Calculated properties

wurtzite zinc telluride(10-10) surface (P6_3mc, #186), 11.1 Å film; HSE06@PBE; theoretical band gap 2.56 eV [observed: ZnTe (P63mc): band gap = 2.3 eV (nanostructure, micro-photoluminescence of single nanowires at room temperature)]
half-Heusler titanium cobalt antimonide(110) surface, 8.3 Å film; PBEsol; theoretical band gap 0.25 eV
ZnSe (zinc monoselenide), (110)-oriented surface, 16.2 Å film; HSE06; theoretical band gap 2.61 eV [observed: bulk ZnSe (F-43m): band gap = 2.6 eV (0 K)]
tetragonal BaCuSbF(100) surface (P4/nmm, #129), 4.5 Å film; PBEsol+D3(BJ); theoretical band gap 0.00 eV
Ni7PtGeSi3 (Pm); LDA; theoretical band gap 0.00 eV
rhombohedral ordered PbS0.5Se0.5(10-10) surface (R-3m, #166), 4.9 Å film; PBE; theoretical band gap 1.15 eV [observed: bulk PbS0.5Se0.5 (alloy, Fm-3m): band gap = 0.33 eV (300 K)]
rhombohedral dibismuth tritelluride (R-3m, #166); r2SCAN+rVV10; theoretical band gap 0.66 eV [observed: band gap = 0.17 eV (rhombohedral tetradymite)]
orthorhombic TiSnS4(110) surface (Imma, #74), 5.0 Å film; LDA; theoretical band gap 0.63 eV
rhombohedral ScInF6(10-10) surface (R-3, #148), 8.1 Å film; r2SCAN (remark: doubtful: the cells may differ in a second way, such as a distortion that only some of them made, so their differences needn't come from the stated change); theoretical band gap 4.63 eV
orthorhombic Ca2SnO4 (dicalcium stannate) (Pbam, #55), (010)-oriented surface, 14.5 Å film; PBE; theoretical band gap 2.75 eV [observed: bulk Ca2SnO4 (Pbam): band gap = 5.05 eV]
HfZrSi2O8 (I-4m2); HSE06; theoretical band gap 6.47 eV
CdCl2-type cobaltous chloride, 2D sheet, 2 layers; PBEsol0; theoretical band gap 4.82 eV [observed: CoCl2 (R-3m): band gap = 3.9 eV (film, 1 layer, scanning tunnelling spectroscopy at low temperature)]
AgGaSeS (I212121); HSE06; theoretical band gap 1.74 eV [observed: AgGaSeS (alloy, I-42d): band gap = 2.33 eV (nanostructure, UV-vis absorption edge extrapolation)]
rhombohedral ordered Sn0.5Ge0.5InO3 (R3, #146); LAK; theoretical band gap 1.85 eV
tetragonal NbN (niobium(III) nitride) (I4_1md, #109), (110)-oriented surface, 4.1 Å film; HSE06; theoretical band gap 0.00 eV [observed: bulk NbN (phase not stated): band gap = 0 eV (a metal, no gap)]
orthorhombic ScNbSe2Te2 (Pmn2_1, #31), 2D sheet, 1 layer; PBE+D3(BJ); theoretical band gap 0.00 eV